Simulation summary

Al2ScN3 (P-6m2), Co atom occupying an Al lattice site (Co_{Al}) (site 1 of 3), 1 in 12
functional: r2SCAN+rVV10
theoretical largest spacing between adjacent energy levels near the Fermi level: 1.357 eV
theoretical energy gap between occupied and unoccupied states: 1.357 eV

elpasolite Cs2NaBiF6 (Fm-3m), neutral H interstitial, 30-atom cell
functional: MS1
theoretical largest spacing between adjacent energy levels near the Fermi level: 3.292 eV
theoretical energy gap between occupied and unoccupied states: 1.021 eV

PtHf2S5Se (P3m1)
functional: HSE06+D3(BJ)
theoretical largest spacing between adjacent energy levels near the Fermi level: 1.230 eV
theoretical energy gap between occupied and unoccupied states: 1.230 eV

ordered GaTe0.5S0.5, sheet
functional: HSE12s
theoretical largest spacing between adjacent energy levels near the Fermi level: 2.124 eV
theoretical energy gap between occupied and unoccupied states: 2.124 eV

Hg2Cd3S3Se2 (C2), In atom occupying a Hg lattice site (In_{Hg}), 1 in 6
functional: DFT-HSE06
theoretical largest spacing between adjacent energy levels near the Fermi level: 1.074 eV
theoretical energy gap between occupied and unoccupied states: 0.000 eV

ordered TiCl1.5I1.5 (P-62m)
functional: DD-PBE0
theoretical largest spacing between adjacent energy levels near the Fermi level: 1.873 eV
theoretical energy gap between occupied and unoccupied states: 1.873 eV

orthorhombic copper germanate, Ga atom occupying a Cu lattice site (Ga_{Cu}), 1 in 6
functional: DFT-HSE06
remark: not the ground state; doubtful: the moment doesn't fit the electron count, so bands are partly filled on this k-mesh
theoretical largest spacing between adjacent energy levels near the Fermi level: 2.634 eV
theoretical energy gap between occupied and unoccupied states: 0.000 eV
cell spin magnetic moment: 4.25 Bohr magnetons
largest local spin magnetic moment μ_spin: 0.748 Bohr magnetons
lab value: undoped CuGeO3 (orthorhombic chain germanate, Pmma): band gap = 3.5 eV (optical absorption)

Zn2CdSe3 (I-4m2), Ag atom occupying a Cd lattice site (Ag_{Cd}), 1 in 5
functional: DD-r2SCANH
theoretical largest spacing between adjacent energy levels near the Fermi level: 1.808 eV
theoretical energy gap between occupied and unoccupied states: 0.000 eV

vacancy-ordered double perovskite cesium tellurium bromide (Fm-3m), I atom occupying a Br lattice site (I_{Br}), 1 in 24
functional: DFT (LDA)
theoretical largest spacing between adjacent energy levels near the Fermi level: 1.942 eV
theoretical energy gap between occupied and unoccupied states: 1.942 eV
lab value: undoped Cs2TeBr6 (Fm-3m): optical gap = 1.9 eV (powder, absorption edge)

FrAsSe3 (P2_1)
functional: DFT-PBEsol
theoretical largest spacing between adjacent energy levels near the Fermi level: 1.310 eV
theoretical energy gap between occupied and unoccupied states: 1.310 eV

chalcopyrite CuBS2
functional: revPBE0
theoretical largest spacing between adjacent energy levels near the Fermi level: 3.519 eV
theoretical energy gap between occupied and unoccupied states: 3.519 eV
lab value: optical gap = 3.61 eV (at an unstated temperature, by diffuse reflectance, on a powder)

HgNaCsTe2 (C2/m), As atom occupying a Te lattice site (As_{Te}), 1 in 12
functional: DFT-PBEsol
remark: doubtful
theoretical largest spacing between adjacent energy levels near the Fermi level: 0.997 eV

Zn2Cd4Se5Te (Cm), neutral Cd vacancy (V_{Cd}) (site 4 of 4), 36-atom cell
functional: DFT-r2SCAN
theoretical largest spacing between adjacent energy levels near the Fermi level: 1.247 eV
theoretical energy gap between occupied and unoccupied states: 0.000 eV

tetragonal perovskite strontium hafnate, Mn atom occupying a Hf lattice site (Mn_{Hf}), 1 in 6
functional: r2SCAN+rVV10
theoretical largest spacing between adjacent energy levels near the Fermi level: 2.279 eV
theoretical energy gap between occupied and unoccupied states: 2.279 eV
lab value: undoped SrHfO3 (cubic perovskite, Pm-3m): band gap = 6.1 eV

stannite-type ZnCu2SiTe4
functional: r2SCANh
theoretical largest spacing between adjacent energy levels near the Fermi level: 1.134 eV
theoretical energy gap between occupied and unoccupied states: 1.134 eV
lab value: band gap = 1.47 eV (stannite, 300 K, direct)

RbYTl2Cl6 (R3)
functional: DD-RSH-CAM
theoretical largest spacing between adjacent energy levels near the Fermi level: 6.933 eV
theoretical energy gap between occupied and unoccupied states: 6.933 eV

Pb8S3SeTe4 (R-3m)
functional: HLE16
theoretical largest spacing between adjacent energy levels near the Fermi level: 1.534 eV
theoretical energy gap between occupied and unoccupied states: 1.534 eV

Zn2RbBO3Cl2 (R32)
functional: r2SCANh
theoretical largest spacing between adjacent energy levels near the Fermi level: 5.281 eV
theoretical energy gap between occupied and unoccupied states: 5.281 eV
lab value: optical gap = 6.26 eV (UV absorption)

Zn2MgSeTe2 (P3m1), neutral Zn self-interstitial (Zn_{i}), 24-atom cell
functional: M06
theoretical largest spacing between adjacent energy levels near the Fermi level: 1.140 eV
theoretical energy gap between occupied and unoccupied states: 1.140 eV

scheelite-type barium tungstate (I4_1/a), Ca atom occupying a Ba lattice site (Ca_{Ba}), 1 in 8
functional: DFT-HSE06
theoretical largest spacing between adjacent energy levels near the Fermi level: 6.215 eV
theoretical energy gap between occupied and unoccupied states: 6.215 eV

Ga8TeSe6S (P3m1), neutral Se vacancy (V_{Se}) (site 5 of 6), 48-atom cell
functional: HISS
theoretical largest spacing between adjacent energy levels near the Fermi level: 0.902 eV
theoretical energy gap between occupied and unoccupied states: 0.902 eV

CsSiTe3 (Cc), Bi atom occupying a Si lattice site (Bi_{Si}) (site 1 of 2), 1 in 8
functional: DFT (LDA)
theoretical largest spacing between adjacent energy levels near the Fermi level: 0.543 eV
theoretical energy gap between occupied and unoccupied states: 0.000 eV

Sn3Zr2S5Se5 (P3m1), Br atom occupying a Se lattice site (Br_{Se}) (site 5 of 5), 1 in 15
functional: DFT (LDA)
remark: doubtful
theoretical largest spacing between adjacent energy levels near the Fermi level: 0.203 eV

stannite copper cadmium tin sulfide
functional: evGW@r2SCAN
remark: doubtful
theoretical largest spacing between adjacent energy levels near the Fermi level: 0.231 eV
lab value: band gap = 1.38 eV

AuNa2Sb (Cmcm), P atom occupying a Sb lattice site (P_{Sb}), 1 in 8
functional: DFT-HSE06
theoretical largest spacing between adjacent energy levels near the Fermi level: 0.650 eV
theoretical energy gap between occupied and unoccupied states: 0.650 eV

Cd4Hg2S3Se3 (Pmm2)
functional: r2SCAN+rVV10
theoretical largest spacing between adjacent energy levels near the Fermi level: 0.557 eV
theoretical energy gap between occupied and unoccupied states: 0.557 eV

AlIn2As3 (P2_1)
functional: DD-r2SCANH
theoretical largest spacing between adjacent energy levels near the Fermi level: 1.265 eV
theoretical energy gap between occupied and unoccupied states: 1.265 eV

YBa2O3F (P4/nmm)
functional: DFT-HSE06
theoretical largest spacing between adjacent energy levels near the Fermi level: 4.974 eV
theoretical energy gap between occupied and unoccupied states: 4.974 eV

kesterite ZnCu2GeTe4
functional: optB88-vdW
theoretical largest spacing between adjacent energy levels near the Fermi level: 0.370 eV
theoretical energy gap between occupied and unoccupied states: 0.000 eV

AgScSe2 (P-3m1), Hg atom occupying an Ag lattice site (Hg_{Ag}), 1 in 9
functional: LAK
theoretical largest spacing between adjacent energy levels near the Fermi level: 0.344 eV
theoretical energy gap between occupied and unoccupied states: 0.000 eV

Ta2AlScO8 (P2/m)
functional: evGW0@r2SCAN
theoretical largest spacing between adjacent energy levels near the Fermi level: 4.291 eV
theoretical energy gap between occupied and unoccupied states: 4.291 eV

AgPtO2 (P2/m), Hg atom occupying an Ag lattice site (Hg_{Ag}) (site 2 of 2), 1 in 6
functional: DFT-HSE06
theoretical largest spacing between adjacent energy levels near the Fermi level: 0.826 eV
theoretical energy gap between occupied and unoccupied states: 0.000 eV